Q: What does DFT (PBEsol) give for Zn6HfO8 (Fm-3m)?
A: The formation energy is -1.72 eV per atom.

Q: What does DFT (PBEsol) give for K3PS3 (#160)?
A: The lowest optical phonon at the zone centre (negative if imaginary) is 69.54 cm⁻¹.

Q: What does r2SCAN+SOC give for NbP2 (#12)?
A: The computed band gap is 0.00 eV.

Task: estimate the r2SCAN+D3(BJ) result for Hf2PtS4Se2 (C2/m).
Answer: density 6.934 g/cm³, mean distance to the nearest neighbour 2.488 Å, lattice constant a 12.98 Å, lattice constant b 3.658 Å, lattice constant c 8.930 Å and β of the conventional cell 108.8 °

Task: estimate the HISS result for BaSrSbI (#160).
Answer: computed band gap 1.87 eV

Q: What does DFT (r2SCAN) give for Zr3Hf2NbN6 (P3m1)?
A: The volume is 11.7 Å³ per atom.

Task: estimate the DFT (r2SCAN) result for ordered Mg0.6Zn0.4S (#119) (remark: doubtful: two programs disagree under PBEsol).
Answer: lowest optical phonon at the zone centre (negative if imaginary) 61.98 cm⁻¹ and birefringence (extraordinary less ordinary index) -0.031

Q: What does hybrid DFT (HSE06) give for BiAsSeTe2 (#166) (lattice parameters set to BiSbSeTe2 values)?
A: The computed smallest direct gap is 0.619 eV.

Task: estimate the PET-MAD-S 1.6 (machine-learned potential) result for Ag4Ti2SeSTe4 (#8) (remark: doubtful: the cell and its end members may not have kept one structure).
Answer: energy of mixing from Ag2TiSeTe2 and Ag2TiSTe2 in the Cmc21 structure 17.74 meV/atom

Task: estimate the DFT (r2SCAN) result for Ge2Si3C2 (#160) (P = 2 GPa).
Answer: density of states within about 0.4 eV of the Fermi level 0.132 states/eV per atom

Measurements on unstrained CdS (P63mc) find a volume of 25.12 Å³/atom (diffraction).
Q: What does optB86b-vdW give for wurtzite CdS (under uniaxial strain of -2.25% in the [1-100] direction)?
A: The volume is 25.3 Å³ per atom.

Task: estimate the r2SCAN+rVV10 result for Ti4MoWC4 (#6) ((001)-plane biaxial strain: -1.5%).
Answer: density of states within about 0.2 eV of the Fermi level 0.241 states/eV per atom

As measured, RbFeSe2 (C2/c) has an ordered moment of 2.66 μB (for Fe, by neutron diffraction).
Q: What does hybrid DFT (HSE06) give for RbFeSe2 (I-4m2) (remark: not the ground state; doubtful: it relaxed to a cell whose proportions differ from the given one's by over 8%)?
A: The largest spin moment on one atom is 3.973 μB.

Q: What does DFT (PBEsol) give for InGa2AsSb2 (#156)?
A: The density of states within about 0.2 eV of the Fermi level is 0.081 states/eV per atom.

Experiment gives unstrained GdVO4 (I41/amd) a volume of 13.63 Å³/atom (diffraction).
Task: estimate the HISS result for GdVO4 (#125) (under uniaxial strain of -1% in the [110] direction).
Answer: volume 11.9 Å³ per atom

Task: estimate the DFT (PBEsol) result for TaV (P4/nmm) (4 + 4 superlattice).
Answer: volume 15.4 Å³ per atom

Task: estimate the HISS result for VSi2 (#180) (lattice parameters set to HfSi2 values) (remark: without LO-TO splitting).
Answer: highest zone-center phonon 307 cm⁻¹

Measurements on NaPdPS4 (I4/mcm) find a volume of 23.33 Å³/atom (diffraction).
Task: estimate the optB88-vdW result for NaPdPS4 (I4/mcm).
Answer: volume 23.6 Å³ per atom

Task: estimate the HISS result for K3Ta2BiO9 (#164) ((0001)-plane biaxial strain: +2.25%).
Answer: volume 13.3 Å³ per atom

Q: What does DFT (PBEsol) give for Lu2CoNi3 (#166)?
A: The formation energy is -0.43 eV per atom.

Experimentally, unstrained Mg (hcp, P63/mmc) has an electron–phonon coupling constant of 0.29 (tunnelling, proximity tunnel effect).
Task: estimate the DFT (r2SCAN) result for hcp Mg (under uniaxial strain of -3.6% in the [11-20] direction).
Answer: electron-phonon coupling constant λ 0.223 and electrons' mean free path at 300 K 27.50 nm

Q: What does PET-OMAD-S (machine-learned potential) give for Sr4Mg4SiGe3 (#6)?
A: The formation energy is -0.53 eV per atom.

Task: estimate the DFT (r2SCAN) result for ScRhCuSi (#216) (lattice parameters set to ScRhCuAl values).
Answer: computed band gap 0.00 eV

Q: What does hybrid DFT (HSE06) give for CdHgZn2Se4 (#8) (under uniaxial strain of +2% in the [100] direction) (remark: without LO-TO splitting)?
A: The highest zone-center phonon is 205 cm⁻¹.

Task: estimate the PET-OMat-S (machine-learned potential) result for Ba2NiCd (#160) (remark: without LO-TO splitting).
Answer: highest zone-center phonon 144 cm⁻¹

Task: estimate the DFT (PBEsol) result for YZrCu2Ga2 (#187) (remark: without LO-TO splitting).
Answer: highest zone-center phonon 236 cm⁻¹

Q: What does rVV10 give for Na2Ga2S3Se (#156) (P = 3 GPa)?
A: The volume is 23.0 Å³ per atom.

Task: estimate the DFT (r2SCAN) result for VB2 (#166) (under uniaxial strain of +1.6% in the [0001] direction) (remark: without LO-TO splitting).
Answer: highest zone-center phonon 996 cm⁻¹

Q: What does DFT (PBEsol) give for LiAg2Sc3O6 (#12)?
A: The lowest optical phonon at the zone centre (negative if imaginary) is 68.63 cm⁻¹, the mean electronic relative permittivity is 5.062 and the long-wavelength refractive index (mean over directions) is 2.250.

Task: estimate the DFT (LDA) result for RbInSe (#63) (under uniaxial strain of +2% in the [010] direction).
Answer: lowest optical phonon at the zone centre (negative if imaginary) 45.95 cm⁻¹

Q: What does rev-vdW-DF2 give for SrGe5Te6 (C2/m)?
A: The volume is 29.5 Å³ per atom.

Q: What does MACE-MPA-0 (machine-learned potential) give for InAl3N2As2 (#156)?
A: The shear modulus (Hill average) is 33.16 GPa, the Young's modulus (Hill average) is 88.83 GPa, the elastic constant C11 is 118.8 GPa, the elastic constant C12 is 72.07 GPa, the elastic constant C13 is 67.49 GPa and the elastic constant C33 is 193.0 GPa.